Computed values

ordered In0.25Ga0.75Se0.5S0.5 (P3m1), +1.5% [1-100] uniaxial strain
functional: MACE-MPA-0+D3(BJ) (machine-learned potential)
lowest zone-centre optic mode frequency (negative when imaginary): 24.79 1/cm

orthorhombic PtSi (Pnma)
functional: PET-OMat-S (machine-learned potential)
mean atomic volume: 15.3 Å^3/atom
experiment: volume 14.79 Å³/atom (diffraction)

Ga3Au3Hf2 (Amm2), -2.4% [001] uniaxial strain
functional: DFT (PBE)
average DOS within approximately ±0.2 eV of the Fermi level: 0.491 states/eV per atom

HfTi2CN2 (Immm)
functional: vdW-DF-C09
calculated energy band gap: 0.00 eV

MgHf2O5 (Cmcm)
functional: DFT (PBEsol)
θ_D from the mean sound velocity: 426.4 K

Sn4C3Ge (P-43m)
functional: SevenNet-0 (machine-learned potential)
incompressibility: 104 GPa

ordered PbHf0.5Ti0.5O3 (I4/m), biaxially strained by -0.8% in the (001) plane
functional: DFT (PBEsol)
strain perpendicular to the (001) plane: 0.635 %

MoNiEu2O6 (Fm-3m)
functional: PBE+U
total magnetic moment per atom: 1.60 μB per atom

Hf2ZrTiO8 (P2)
functional: DFT (PBEsol)
shortest Ti–X distance (X in the first shell): 1.956 Å
maximum distance from Ti to its first-shell neighbors: 2.018 Å

ordered Ta1.5Nb0.5O5 (Pm)
functional: MACE-MPA-0 (machine-learned potential)
enthalpy of formation: -2.96 eV atom⁻¹

PbS2O5 (P21/c), fixed PbSe2O5 cell
functional: hybrid DFT (HSE06)
calculated energy band gap: 5.05 eV

MoRb4S4 (P-43m)
functional: DFT (PBEsol)
mean atomic volume: 31.9 Å^3/atom

ordered CdSe0.375Te0.625 (Pm), Pm site ordering, fraction of unlike pairs = 50%
functional: DFT-LDA
enthalpy of formation: -0.41 eV atom⁻¹

B8 MgTe, biaxially strained by -1% in the (10-10) plane
functional: DFT (PBEsol)
unit cell dimension c: 6.739 Å
density ρ: 4.954 g/cm³
average nearest-neighbour interatomic distance: 2.935 Å
shortest Te–X distance (X in the first shell): 2.935 Å
maximum distance from Te to its first-shell neighbors: 2.955 Å
strain perpendicular to the (10-10) plane: 0.840 %
experiment: unstrained MgTe (wurtzite, P63mc): density 3.85 g/cm³

rutile TiO2 (P42/mnm), -1% biaxial strain in the (001) plane
functional: DFT (PBEsol)
strain energy per atom: 2.775 meV atom⁻¹
direction-averaged in-plane stress σ_ip (positive for tension): -3.845 GPa

ScGa2N3 (Cm)
functional: DFT (r2SCAN)
electron effective mass: 0.23 m₀

ordered LiCuSe0.5Te0.5 (P4mm)
functional: PET-OMAD-S (machine-learned potential)
G_H: 18.61 GPa
polycrystalline Young's modulus (Hill): 49.12 GPa
elastic modulus C11: 106.1 GPa
elastic modulus C12: 8.34 GPa
elastic modulus C13: 29.69 GPa
elastic modulus C33: 64.86 GPa

VCuKN2 (P-4m2)
functional: DFT-LDA
average DOS within approximately ±0.2 eV of the Fermi level: 0.483 states/eV per atom
largest local magnetic moment (spin contribution): 0.064 μ_B
spin polarization near E_F: -3.05 %

AlSbO4 (P3121), biaxially strained by -3% in the (0001) plane
functional: PET-OMAD-S (machine-learned potential)
mean atomic volume: 14.7 Å^3/atom

NbHfNO3 (P21), biaxially strained by -1.5% in the (001) plane
functional: DFT (r2SCAN)
m_h* (harmonic average over directions): 1.483 m₀
strain energy per atom: 7.795 meV atom⁻¹
direction-averaged in-plane stress σ_ip (positive for tension): -7.337 GPa

AlGa2BN4 (R3m)
functional: PET-OMat-S (machine-learned potential)
mean atomic volume: 10.0 Å^3/atom

Sn3Zn3Pt10 (Amm2)
functional: rev-vdW-DF2
remark: doubtful: it includes the strain energy of another functional's geometry
enthalpy of formation: -0.27 eV atom⁻¹

AuInP2 (P-4m2), fixed InGaP2 cell
functional: PET-MAD-S 1.6 (machine-learned potential)
remark: without LO-TO splitting
highest optical phonon frequency at Γ: 298 1/cm

VRuBi2O6 (P4/mmm)
functional: optB88-vdW
average DOS within approximately ±0.2 eV of the Fermi level: 0.607 states/eV per atom
spin polarization near E_F: 59.94 %
largest local magnetic moment (spin contribution): 1.012 μ_B

MnFePtNi5 (P4/mmm)
functional: MACE-MPA-0 (machine-learned potential)
G_H: 99.94 GPa
polycrystalline Young's modulus (Hill): 256.2 GPa
elastic modulus C11: 281.1 GPa
elastic modulus C12: 153.1 GPa
elastic modulus C13: 151.3 GPa
elastic modulus C33: 287.2 GPa

YSc2InN4 (R-3m)
functional: WC
calculated minimum direct energy gap: 1.509 eV

Sn2LaRbO6 (P4/mmm), biaxially strained by -0.75% in the (100) plane
functional: DFT (PBEsol)
remark: doubtful
m_h* (harmonic average over directions): 1.911 m₀

Fe2AsI, sheet, in-plane uniaxial ε = +1%, ⊥ shortest lattice translation, other dimensions kept constant
functional: hybrid DFT (HSE06)
largest local magnetic moment (spin contribution): 3.228 μ_B

ordered Ge2.5Si0.5N4 (F-43m)
functional: WC
calculated energy band gap: 1.92 eV

ordered In0.75Ga0.25As (P-43m)
functional: SevenNet-0 (machine-learned potential)
lowest zone-centre optic mode frequency (negative when imaginary): 61.80 1/cm

AlCuNiRu (P4mm), -2% [001] uniaxial strain
functional: RPBE
average DOS within approximately ±0.2 eV of the Fermi level: 1.080 states/eV per atom
Fermi-surface average of v_F: 2.436 10⁵ m/s
strain energy per atom: 1.574 meV atom⁻¹
axial stress under uniaxial loading (tensile positive): -2.061 GPa

WMoSe4, sheet
functional: HSE06@PBE
calculated energy band gap: 2.08 eV